First-principles data

When YZnIn<sub>2</sub> (P4/mmm, #123) is calculated with r2SCAN meta-GGA, the ΔH<sub>f</sub> is -0.5 eV/atom.
We ran r2SCAN+D3(BJ) on alpha-dibismuth triselenide (-4.5% uniaxial strain along [0001]) and found that its strain energy per atom is 6.120 meV atom⁻¹ and its uniaxial stress σ (positive in tension) is -1.551 GPa.
We ran HSE06 hybrid DFT on Ba<sub>2</sub>AgCuBi<sub>2</sub> (P-6m2, #187) and found that its theoretical band-gap energy is 0.0 eV.
We ran BEEF-vdW on GeAlSbSe (P3m1, #156) (remark: without LO-TO splitting) and found that its top zone-centre optical mode is 378 1/cm.
We ran PBEsol+D3(BJ) on moganite (silicon(IV) oxide) (+3% biaxial strain in the (100) plane) and found that its atomic volume is 12 Å³/atom. When unstrained SiO2 (C2/c) is measured, the volume is 12.67 Å³/atom (298 K, diffraction).
We ran HSE06 hybrid DFT on Tl<sub>3</sub>BiTe<sub>4</sub> (I4/mmm, #139) and found that its theoretical band-gap energy is 0.0 eV.
We ran mBJ on GaBP<sub>2</sub> (R3m, #160) (+1.5% biaxial strain in the (10-10) plane) and found that its theoretical direct band gap is 1.827 eV.
We ran DFT (PBEsol) on LiRuBi<sub>2</sub>O<sub>6</sub> (R3, #146) (remark: not the ground state) and found that its minimum optical phonon frequency ω<sub>min</sub> at the Γ point (imaginary modes negative) is 87.99 1/cm.
We ran PET-OMAD-S (machine-learned potential) on Ga<sub>2</sub>AlB<sub>3</sub>N<sub>2</sub>P<sub>4</sub> (Cm, #8) (-0.75% biaxial strain in the (001) plane) and found that its strain energy per atom is 1.181 meV atom⁻¹ and its average in-plane stress (σ<sub>xx</sub> + σ<sub>yy</sub>)/2 (tensile > 0) is -1.936 GPa.
When BaNi (P6<sub>3</sub>/mmc, #194) is calculated with r2SCAN+rVV10, the atomic volume is 26 Å³/atom.
When CsK<sub>2</sub>LaI<sub>6</sub> (R3, #146) is calculated with DFT (PBEsol), the ΔH<sub>f</sub> is -1.7 eV/atom.
When Pb<sub>3</sub>Hg<sub>2</sub>Se<sub>2</sub>Te<sub>3</sub> (R3m, #160) is calculated with r2SCAN meta-GGA, the crystal density is 8.660 g cm⁻³, the mean nearest-neighbour distance is 3.067 Å, the unit-cell edge length a is 4.408 Å, the length of lattice vector c is 53.46 Å and the average Hg-site bond length (6 nearest neighbors) is 3.045 Å.
We ran DFT (PBEsol) on MgNi2O3 (C2/m) and found that its polycrystalline shear modulus in the Voigt-Reuss-Hill approximation is 95.42 GPa, its VRH-averaged elastic modulus E is 246.6 GPa, its largest local magnetic moment (spin contribution) is 1.367 μ_B, its Poisson's ratio (Hill) is 0.292, its aggregate compressional wave velocity V<sub>P</sub> is 7.435 km/s and its transverse elastic wave velocity in the polycrystal is 4.029 km/s.
We ran HSE06 hybrid DFT on MgZnPbSnS<sub>4</sub> (P2/m, #10) (+1.2% uniaxial strain along [010]) and found that its theoretical direct band gap is 0.706 eV.
When HgGaBr<sub>4</sub> (P-1, #2) is calculated with r2SCAN+D3(BJ), the crystal density is 5.214 g cm⁻³, the mean nearest-neighbour distance is 2.378 Å, the unit-cell edge length a is 6.690 Å, the b is 6.773 Å, the length of lattice vector c is 9.791 Å and the mean first-shell distance ⟨R⟩ for the Br site is 2.404 Å.
When LaCu3Al2 (P6/mmm) is calculated with HSE06 hybrid DFT, the ΔH<sub>f</sub> is -0.3 eV/atom.